Benchmark for clathrate-I Ba4Au3Si20

Volume: calculated: r2SCAN 21.17 Å³/atom | expt.: 20.96 Å³/atom (diffraction)